Simulation summary

| crystal | space group | functional | result | experiment |
|---|---|---|---|---|
| Fr2TlGdF6 | Fm-3m | r²SCAN | 6s orbital population per Tl atom (occupied states) 1.9; occupied Tl 6s band center relative to the valence band maximum -2.10 eV; 6p orbital population per Tl atom (occupied states) 0.5; occupied Tl 6p band center relative to the valence band maximum -3.84 eV; 5d orbital population per Gd atom (occupied states) 1.1; occupied Gd 5d band center relative to the valence band maximum -3.43 eV | - |
| Na2CaUCl8 | P2/m, monoclinic | r2SCAN+U | spin splitting between the valence band edges 0.51 eV; opposite-spin conduction band edge above the CBM 0.93 eV | - |
| LiNH2SO3 | Pca2_1, orthorhombic | r²SCAN | ratio of bulk modulus to shear modulus 1.08; speed of sound (longitudinal) 4.09 km s⁻¹; sound velocity v_T (shear mode) 2.64 km s⁻¹; v_m 2.90 km s⁻¹; T_Debye 392 K; minimum lattice thermal conductivity 1.1 W/m·K | - |
| NaLiHfO3 | C2/c | r2SCAN shifted to the HSE06 gap | refractive index at 589 nm for light polarized almost perpendicular to the bc plane 1.84; refractive index at 589 nm for light polarized along b 1.85; n at 589 nm along the indicatrix axis 9° from the crystallographic c axis 1.90 | - |
| Tl4PoSe4 | C2/m | r2SCAN+rVV10 | energy separation between the two highest valence bands 0.44 eV | - |
| TiTaRhIr | I-4m2 | r²SCAN | unscreened plasma frequency 5.39 eV; root mean square (RMS) electron velocity on the Fermi surface 4.52 ×10⁵ m/s; λ × ρ_0 8.19 ×10⁻¹⁶ Ω m²; ħω_p,min 4.99 eV; maximum plasma energy ħω_p 5.58 eV; resistivity scaling figure of merit ρλ for the best axis 7.63 ×10⁻¹⁶ Ω m² | - |
| Ba3Mg2Zn3 | Cmcm, orthorhombic | r²SCAN | 5p orbital population per Ba atom (occupied states) 6.0; E_F-referenced center of mass of the occupied Ba 5p partial DOS -14.22 eV; 3d orbital population per Zn atom (occupied states) 10; E_F-referenced center of mass of the occupied Zn 3d partial DOS -7.35 eV | - |
| YPu3O8 | R-3m, rhombohedral | r2SCAN+U | ε_1 at 633 nm 6.0; imaginary part of the dielectric function at 633 nm 1.6 | - |
| ordered Cs0.75K0.25Au | Pmmm, orthorhombic | r²SCAN | potassium electric field gradient (V_zz) 0.61 ×10²¹ V/m²; η of the EFG at K 0.59; magnitude of the K quadrupole coupling constant 0.883 MHz; highest-frequency K NQR line 0.467 MHz | - |
| CeRh2As2 | P4/nmm, tetragonal | r²SCAN | magnetization M 0.07 μB/atom | - |
| Cs3WCl8 | Cmc21 | r2SCAN+U+rVV10 | ΔE_f -1.63 eV per atom | - |
| K3Ag2Cl7 | I4/mmm, tetragonal | r2SCAN+rVV10 | theoretical E_g 0.00 eV | - |
| ordered Rb0.5K0.5AlCl4 | R-3, rhombohedral | r2SCAN with spin–orbit coupling | spin-orbit-induced spin splitting in the valence band 0.00 meV; k-linear spin-splitting coefficient of the valence band 0.00 eV Å; conduction-band spin splitting 0.00 meV; linear spin-splitting coefficient of the conduction band 0.00 eV Å | - |
| Na5GeAs3 | P2_1/c, monoclinic | r²SCAN | average volume per atom 23.3 Å3/atom | volume = 23.53 Å³/atom (diffraction) |
| RbGeTaS5 | P-1, triclinic | HSE06 | theoretical E_g 1.65 eV | band gap = 1.92 eV (triclinic) |
| Sc3Zr2TaN6 | C2/m, monoclinic | r²SCAN | N_3d(E_F) of Sc in states/(eV·Sc atom) 0.26; N_4d(E_F) of Zr in states/(eV·Zr atom) 0.46; N_5d(E_F) of Ta in states/(eV·Ta atom) 0.86; N_2p(E_F) of N in states/(eV·N atom) 0.10 | - |
| VMnSi | P-62m | r²SCAN | density of states at the Fermi level 0.65 per eV per atom | - |
| Ta(NH3)3F5 | P2_1/c, monoclinic | r2SCAN+rVV10 | electron effective mass along b 8.7 m₀; effective mass of electrons along the crystallographic c axis 12 m₀ | - |
| Cd2OS | Cm | r2SCAN shifted to the HSE06 gap | refractive index at 589 nm for light polarized along b 2.31; real part of the refractive index at 589 nm with the electric field 37° off the a axis 2.47; n at 589 nm along the indicatrix axis 25° from the crystallographic c axis 2.48 | - |
| LuV2O6 | P-1, triclinic | HSE06 | theoretical minimum direct band gap 2.61 eV | - |
| Na2BeSiS4 | I-4, tetragonal | r²SCAN | ΔE_f -1.17 eV per atom | - |
| SrYBi | I4/mmm, tetragonal | r2SCAN+rVV10 | R(450 nm) 42 %; R(550 nm) 36 %; R(633 nm) 28 %; R(650 nm) 28 % | - |
| RaHf(PO4)2 | C2/m, monoclinic | r2SCAN shifted to the HSE06 gap | refractive index at 589 nm for light polarized along b 1.66; real part of the refractive index at 589 nm with the electric field 31° off the a axis 1.67; n at 589 nm along the indicatrix axis 35° from the crystallographic c axis 1.70 | - |
| Rb2KCu2Cl7 | I4/mmm | r2SCAN+U+rVV10 | average QTAIM charge of Rb 0.87 e; average QTAIM charge of K 0.88 e; average QTAIM charge of Cu 0.96 e; average QTAIM charge of Cl -0.65 e | - |